Calculated properties

## La2(N3)NF2 [C2/m]
r2SCANh results
remark: without LO-TO splitting
highest zone-center phonon frequency: 2146 cm-1

## Sc2NS [P63/mmc]
r²SCAN results
formation energy: -2.12 eV/atom

## Ba2HfO4 [I4/mmm]
G₀W₀@r2SCAN, with spin-orbit coupling where it matters, at 300 K results
density-of-states mass of the holes by G0W0: 4.22 mₑ

## KNbSe2 [P6_3/mmc]
HSE06 results
complexity factor of the electrons in HSE06: 8.3
electron mass in HSE06, in the lightest direction: 0.51 mₑ
electron mass in HSE06, in the heaviest direction: 1.03 mₑ
least vertical distance from the electrons' band to the next, near its edge, in HSE06: 0.02 eV
assured complexity factor of the electrons in HSE06: 6.9
assured density-of-states mass of the electrons in HSE06: 2.11 mₑ

## V2MoO8 [Cmm2]
r2SCAN+rVV10 results
volume: 12.9 Å³/atom
lab value: volume 13.18 Å³/atom (diffraction)

## YThAs2 [I41/amd]
r2SCAN+rVV10 results
volume: 25.8 Å³/atom

## (21-31) Zr8Tc surface [R-3]
r²SCAN results
surface energy: 1.76 J/m2

## MgBeSe2 [I-42d], temperature: 300
Boltzmann equation in PET-MAD, on a structure that the potential relaxed and DFT didn't results
mean lattice thermal conductivity at 300 K by the Boltzmann equation in a learned potential: 20.37 W/(m K)
lattice thermal conductivity in its best direction at 300 K by the Boltzmann equation in a learned potential: 21.28 W/(m K)
lattice thermal conductivity in its worst direction at 300 K by the Boltzmann equation in a learned potential: 18.53 W/(m K)
ratio of the best direction's lattice thermal conductivity to the worst's at 300 K by the Boltzmann equation in a learned potential: 1.15
mean lattice thermal conductivity with one isotope of each element at 300 K by the Boltzmann equation in a learned potential: 22.49 W/(m K)
mean width of the phonons, as a share of their frequency, at 300 K by the Boltzmann equation in a learned potential: 0.56 %

## Ga4Sn [R-3m]
r2SCAN+rVV10 results
plasma frequency along a: 11.01 eV
plasma frequency along b: 11.01 eV
plasma frequency along c: 8.80 eV
highest plasma frequency of any direction: 11.01 eV

## (100) Sc3MnCo4Ru4Al4 surface [P-43m]
r²SCAN results
surface energy: 2.11 J/m2

## CdSc2O4 [Cmcm]
DD-r2SCANH with spin-orbit coupling results
excess of the least direct gap over the band gap by DD-r2SCANH: 0.04 eV

## PbCu2O2 [C2/c], temperature: 300
r2SCAN+U results
lattice thermal conductivity in its best direction at 300 K by the Boltzmann equation in r2SCAN+U: 3.66 W/(m K)
mean lattice thermal conductivity with one isotope of each element at 300 K by the Boltzmann equation in r2SCAN+U: 3.02 W/(m K)
share of the heat-carrying phonons' scattering that is by four-phonon collisions at 300 K by the Boltzmann equation in r2SCAN+U: 20.1 %
free path beyond which half of the heat is carried at 300 K by the Boltzmann equation in r2SCAN+U: 19.8 nm
lattice thermal conductivity along a at 300 K by the Boltzmann equation in r2SCAN+U: 3.53 W/(m K)
lattice thermal conductivity along b at 300 K by the Boltzmann equation in r2SCAN+U: 2.62 W/(m K)

## ZnAlIrO4 [Imma]
r²SCAN results
electronic permittivity by r2SCAN: 4.58

## MgZnNi3O8 [R-3m], temperature: 300
r2SCAN+U results
lattice thermal conductivity along c at 300 K by the Boltzmann equation in r2SCAN+U: 7.42 W/(m K)
rise in the lattice thermal conductivity in r2SCAN+U at 300 K with one isotope of each element: 2.8 %

## kesterite-type Cu2MgSnSe4
HSE06 results
calculated band gap: 0.97 eV

## AuIn5Te8 [P-42m], temperature: 600, bands: hse06, carriers: holes, doping: 19
AMSET without the carriers' screening of phonons (r2SCAN's bands fitted to HSE06's, with spin-orbit coupling) results
mobility of holes at 600 K by AMSET: 22 cm²/(V s)
mobility of holes at 600 K by AMSET along the second-best axis: 26 cm²/(V s)
share of polar phonons in the pure crystal's scattering of holes at 600 K: 89 %
rate at which polar phonons scatter holes in the pure crystal at 600 K: 106.9 per ps
mobility with 10¹⁹ holes per cm³ at 600 K by AMSET: 18 cm²/(V s)
conductivity with 10¹⁹ holes per cm³ at 600 K by AMSET: 28 S/cm